Formula & Space group & System & Method & Result & measured \\
\hline
SbAs & No. 160 & - & LDA & volume 24 Å³ per atom & SbAs (R-3m): volume = 25.35 Å³/atom (diffraction) \\
TiGa24Si7C8N24 & No. 8 & - & DD-r²SCANH with spin-orbit coupling & computed band gap 4.4 eV & - \\
Ba-Pt-Ga compound BaPt2Ga5 & No. 71 & - & r2SCAN & bulk modulus 72 GPa & - \\
Mg8Ge8As12P3N & No. 5 & start: r²SCAN & GW (G₀W₀@r²SCAN) & computed band gap 1.7 eV & - \\
Ag3AsS4 & No. 31 & - & HSE06 & volume 23 Å³ per atom & volume = 22.33 Å³/atom (diffraction) \\
La-Ni-Ga compound LaNiGa2 & No. 65 & (010) face, slab: large & r2SCAN & adsorption energy of CO by r2SCAN -0.845 eV & - \\
Y3InN2 & P63/mmc & - & r2SCAN & bulk modulus 107 GPa & - \\
orthorhombic TiCaO3 & - & - & HSE06 & formation energy -3.3 eV per atom & formation enthalpy = -1658.5 kJ/mol, or -3.4379 eV/atom (perovskite, 298 K) \\